monoclinic Al₃PS₃ (Cm); optB86b-vdW; E_f: -1.0 eV per atom
cubic Fe₇GaN₈ (F4̄3m); DFT-r2SCAN; E_f: -0.2 eV per atom
trigonal LaThTaO₆ (P321); DFT-r2SCAN; E_f: -3.7 eV per atom
trigonal SiAsH (P3m1); DFT-PBEsol; E_f: 0.0 eV per atom
rhombohedral PdAgH₂ (R3̄m), nonmagnetic calculation; DFT-r2SCAN; E_f: 0.0 eV per atom
monoclinic CdSbS₂Br (C2/m); r2SCAN+D4; E_f: -0.7 eV per atom
tetragonal ScTi₂AlC (P4/mmm); r2SCAN+rVV10; E_f: -0.6 eV per atom
cubic Li₂Te (P4̄3m); DFT-HSE06; E_f: -1.1 eV per atom; vs observed: Li2Te (Fm-3m): formation enthalpy -85 kcal/mol (298 K)
cubic CsI (Fm3̄m); r2SCAN+rVV10; E_f: -1.8 eV per atom; vs observed: CsI (Pm-3m): formation enthalpy -337 kJ/mol (298 K)
Be3WN4 (P63mc); DFT-r2SCAN; E_f: -1.0 eV per atom
orthorhombic Li₂LaAg (Cmcm); DFT-r2SCAN; E_f: -0.1 eV per atom
trigonal SrPb₂Sb₂ (P3̄m1); DFT-r2SCAN; E_f: -0.6 eV per atom
HfTiO4 (Pnc2); DFT-r2SCAN; E_f: -3.6 eV per atom; vs observed: HfTiO4 (orthorhombic alpha-PbO2 type, disordered, Pbcn): formation enthalpy -2034 kJ/mol (powder, 298 K, oxide-melt solution calorimetry with tabulated oxide enthalpies)
NaYCo2O4 (P4/mmm); DFT-r2SCAN; E_f: -2.0 eV per atom
rhombohedral Ni₃P (R3); DFT-PBEsol; E_f: -0.4 eV per atom; vs observed: Ni3P (I-4): formation enthalpy -50.2 kcal/mol (298 K)
Li4HfTe4 (P2/m); DFT-r2SCAN; E_f: -1.0 eV per atom